{"compound": "Rb3(O2)F2", "space_group": "Immm", "method": "r2SCAN", "oxygen site moment [Bohr magnetons]": 0.32}
{"compound": "Gd2SiI2", "space_group": "P-3m1", "method": "r2SCAN+rVV10 shifted to the HSE06 gap", "n(0)": 3.63, "electronic dielectric constant": 13.2, "n(589 nm)": 2.38, "Δn (long-wavelength limit)": 1.130, "Δn at 589 nm": 1.619, "energy at which direct absorption first reaches 1 per micrometre [eV]": 0.68}
{"compound": "Ta2MnRu", "space_group": "P4/mmm", "method": "r2SCAN", "average Bader charge of Ta [e]": 0.98, "average Bader charge of Mn [e]": -0.52, "average Bader charge of Ru [e]": -1.45}
{"compound": "Cr2Ir3Zn", "space_group": "No. 123", "method": "r2SCAN", "average imaginary part of the interband relative permittivity (800–2500 nm)": 58}
{"compound": "Hg3GeSe2F6", "space_group": "P-3m1", "method": "r2SCAN+rVV10 shifted to the HSE06 gap", "refractive index at 589 nm (E ⊥ c)": 2.26, "n (E ∥ c, λ = 589 nm)": 2.08}
{"compound": "LaGeS3", "space_group": "No. 33", "method": "r2SCAN", "principal component of the electric field gradient at the lanthanum site [×10²¹ V/m²]": 7.59, "ηQ(La)": 0.74, "magnitude of e²qQ/h at the La site [MHz]": 37.8, "max. NQR freq. (La) [MHz]": 7.62, "principal component of the electric field gradient at the germanium site [×10²¹ V/m²]": 4.77, "ηQ(Ge)": 0.88}
{"compound": "SnTa2O6", "space_group": "No. 12", "method": "r2SCAN", "energy separation between the two highest valence bands [eV]": 2.22}
{"compound": "NaCoMnCl6", "space_group": "No. 15", "method": "r2SCAN+U", "effective mass of holes in the a direction [m₀]": 5.5, "mh* along b [m₀]": 16}
{"compound": "V5W5Cr2", "space_group": "No. 12", "method": "r2SCAN", "shortest V–W distance [angstrom]": 2.58, "shortest V–Cr distance [angstrom]": 2.59, "nearest-neighbour W–W distance [angstrom]": 2.61, "shortest W–Cr distance [angstrom]": 2.62}
{"compound": "CsCu2Br3", "space_group": "Cmcm", "experimental value": "optical gap 3.89 eV (powder, photoluminescence excitation peak at room temperature)", "method": "HSE06", "theoretical band gap Eg [eV]": 3.09}
{"compound": "Li2LaPuSe4", "space_group": "P2/m", "method": "r2SCAN+rVV10", "mean atomic volume [A^3/atom]": 24.8}
{"compound": "Ti6VRh5", "space_group": "Immm", "method": "r2SCAN", "hyperbolic window width [eV]": 0.00, "average imaginary part of the interband relative permittivity (800–2500 nm)": 50}